First-principles data

We ran SevenNet-l3i5 (machine-learned potential) on CaPdSn [P4/nmm] and found that its lowest zone-center optical phonon frequency (negative if imaginary) is 28.36 cm⁻¹. We ran GAM on BiLa3O3 [C2/m] and found that its formation energy from the elements is -2.43 eV atom⁻¹. We ran evGW0@PBEsol on ordered Mg0.125Cd0.875S [P3m1] and found that its computed minimum direct energy gap is 2.117 eV. When ordered Ti0.5Zr0.5Zn [P4/mmm] is calculated with GGA-PBEsol, the isotropic shear modulus μ (Hill approximation) is 53.21 GPa, the VRH Young's modulus is 139.3 GPa, the elastic tensor component C11 is 150.0 GPa, the elastic tensor component C12 is 108.1 GPa, the elastic tensor component C13 is 105.3 GPa and the elastic tensor component C33 is 159.8 GPa. We ran GGA-PBEsol on Hf4CO [P2/m] and found that its theoretical density is 13.26 g/cm³, its ⟨d_NN⟩ is 2.252 angstrom, its a-axis lattice constant is 5.176 angstrom, its cell length b is 3.227 angstrom, its cell length c is 5.565 angstrom and its β (conventional cell) is 90.10 °. When CaSnP2O8 [C2/m] is calculated with GGA-PBEsol, the isotropic shear modulus μ (Hill approximation) is 49.27 GPa, the VRH Young's modulus is 120.5 GPa, the Poisson's ratio (Hill) is 0.223, the v_L (polycrystal) is 6.020 km/s and the S-wave velocity of the polycrystalline material is 3.594 km/s. When PbTe2 [I4/mcm] (+6.75% shear, axes [110] and [001]) is calculated with TASK (remark: doubtful: the gap is so narrow that the bands may be crossed or inverted), the computed minimum direct energy gap is 0.661 eV. When ScCd3AlO6 [R3m] (at 4 GPa) is calculated with GW (G0W0@PBEsol), the computed minimum direct energy gap is 1.878 eV. When Pb4SSe2Te [R3m] (+1.5% biaxial strain in the (11-20) plane) is calculated with GFN1-xTB (tight binding) (remark: without LO-TO splitting), the highest-frequency Γ mode without LO–TO splitting is 267 cm⁻¹. When Cd2Zn3Te5 [I-4m2] is calculated with HSE03, the computed band gap is 1.67 eV. Measurements on Cd0.4Zn0.6Te (alloy, zincblende, F-43m) find an optical gap of 1.7 eV (film, direct, thermally evaporated, annealed at 400 C in Ar, UV-VIS-NIR spectroscopy). When AlGa3P2Sb2 [P3m1] (+2% uniaxial strain parallel to [11-20]) is calculated with optPBE-vdW, the atomic volume is 25.9 Å^3/atom. When magnesium fluorotitanate [Fm-3m] is calculated with PET-MAD-S 1.6 (machine-learned potential), the formation energy from the elements is -3.79 eV atom⁻¹. We ran MACE-MPA-0 (machine-learned potential) on Cd4RbP2Sb [R-3m] and found that its atomic volume is 28.1 Å^3/atom. We ran GGA-PBEsol on Zr3NbN4 [Pmmm] and found that its density of states within about 0.2 eV of the Fermi energy is 0.353 states/eV per atom. When caesium orthovanadate [Imm2] is calculated with HISS (remark: doubtful), the hole effective mass m_h* harmonically averaged over directions is 3.596 mₑ. When 2H-tungsten(IV) selenide [P6_3/mmc] (+1.5% shear, axes [11-20] and [0001]) is calculated with r2SCAN+D3(BJ) (remark: without LO-TO splitting), the highest-frequency Γ mode without LO–TO splitting is 311 cm⁻¹. As measured, unstrained WSe2 (P63/mmc) has a highest zone-centre phonon of 310 cm⁻¹ (resonant Raman scattering).